Computed values

We ran SevenNet-l3i5 (machine-learned potential) on RbCuTiN2 (rubidium copper titanium nitride) (P-4m2, no. 115) and found that its volume is 17.6 Å³ per atom.
When TiO2-II (Pbcn, no. 60) is calculated with PET-OMat-S (machine-learned potential), the volume is 10.5 Å³ per atom. As measured, TiO2 (P42/mnm) has a volume of 10.38 Å³/atom (diffraction).
We ran PET-OMat-S (machine-learned potential) on BaMnSTe (Pmm2, no. 25) and found that its volume is 30.4 Å³ per atom.
We ran PBEsol on Mg3CdN2I2 (Cmm2, no. 35) (+1.6% strain applied along the [010] axis) and found that its volume is 22.2 Å³ per atom.
When HfTiO4 (hafnium titanium oxide) (I4_1/amd, no. 141) is calculated with r²SCAN, the volume is 12.1 Å³ per atom.
We ran PBE on Ge3Si3N8 (Pm, no. 6) ((100)-plane biaxial strain: -1.5%) and found that its volume is 11.4 Å³ per atom.
We ran PET-MAD-S 1.6 (machine-learned potential) on CuIn2 intermetallic (P-3m1, no. 164) (at 1 gigapascals) and found that its volume is 19.9 Å³ per atom.
We ran PET-MAD-S 1.6 (machine-learned potential) on Ge4SSe3 (P4/mmm) and found that its volume is 21.8 Å³ per atom.
We ran PBE on ScAlO3 (scandium aluminum oxide) (C2/m, no. 12) and found that its volume is 10.7 Å³ per atom. When ScAlO3 (Pnma) is measured, the volume is 9.30 Å³/atom (293 K, diffraction).
When Ru2Cu intermetallic (P4/mmm, no. 123) is calculated with PET-OMat-S (machine-learned potential), the volume is 15.5 Å³ per atom.
We ran PBEsol on HfSi5C4Ge2 (P3m1, no. 156) and found that its volume is 13.9 Å³ per atom.
When ZnSnO3 (zinc tin oxide) (R32, no. 155) is calculated with PBEsol, the volume is 11.4 Å³ per atom.
We ran PBEsol on tetragonal Pt3Al (P4/mbm, no. 127) and found that its volume is 14.5 Å³ per atom.
We ran BLYP on Na2SeO (P-6m2, no. 187) (at 5 gigapascals) and found that its volume is 17.8 Å³ per atom.
We ran PBE+D3(BJ) on TeCrO6 (Pm, no. 6) and found that its volume is 14.5 Å³ per atom.
We ran PET-MAD-S 1.6 (machine-learned potential) on Zr3NbTi4Si8 (zirconium niobium titanium silicide) (Pmm2, no. 25) and found that its volume is 16.2 Å³ per atom.